At the DFT-PBEsol level, β-GaAlO$_3$ (under uniaxial strain of -3% in the [010] direction) shows a hole conductivity effective mass (directional harmonic mean) of 3.836 m0.
At the AM05 level, SnFCl (P4/nmm, tetragonal) shows a lowest optical-branch frequency at the BZ center (negative for an imaginary mode) of 34.13 cm-1.
At the DFT-PBE level, GaAl$_2$ (P-3m1, trigonal) (under uniaxial strain of +3% in the [0001] direction) shows a lowest optical-branch frequency at the BZ center (negative for an imaginary mode) of 54.91 cm-1.
At the PBEsol+U level, tetragonal PbTiO$_3$ (P4mm, tetragonal) (+2.4% (001) biaxial strain) shows a V/N of 12.6 Å3/atom. In the lab, unstrained PbTiO3 (P4mm) shows a volume of 12.68 Å³/atom (298 K, diffraction).
According to PET-MAD-S 1.6 (machine-learned potential), Ta$_8$CN$_7$ (Pm, monoclinic) has a V/N of 13.1 Å3/atom.
At the DFT (LDA) level, RbPF$_6$ (R-3, rhombohedral) shows an effective mass of electrons of 0.57 m0.
According to DFT-PBEsol, a sheet of V2Te2P has a density of states within about 0.2 eV of the Fermi energy of 0.601 states/eV per atom.
At the PW91 level, KCrSe2 (R-3m) (+1.5% biaxial strain in the (0001) plane, other dimensions held) shows a calculated E$_g$ of 0.90 eV.